First-principles data

Compound & Symmetry & experimental value & Functional & Remark & ω$_{max}$(Γ) [1/cm] \\
\hline
scandium aluminum nitride ScAlN$_{2}$ & Pna2$_{1}$ & - & r2SCAN & without LO-TO splitting & 745 \\
PbSnTe2 & R-3m & Pb0.5Sn0.5Te (alloy, cubic rocksalt, Fm-3m): highest zone-centre phonon 41.13 cm⁻¹ (300 K, inelastic neutron scattering) & r2SCAN+rVV10 & without LO-TO splitting & 111 \\
indium aluminum antimonide InAlSb$_{2}$ & Pna2$_{1}$ & - & r2SCAN+rVV10 & without LO-TO splitting & 312 \\
CaYTa2O3N3 & R3 & - & HSE06 & without LO-TO splitting & 987 \\
gadolinium copper oxide Gd$_{3}$CuO$_{6}$ & P$\bar{1}$ & - & r2SCAN+U & without LO-TO splitting & 629 \\
Cs2Lu4Ga4Hf4O21 & P3 & - & r2SCANh & without LO-TO splitting & 703 \\
GeBrCl & R3m & - & r2SCAN & without LO-TO splitting & 215 \\
ScVO3 & Pnma & - & r2SCAN+U & without LO-TO splitting & 685 \\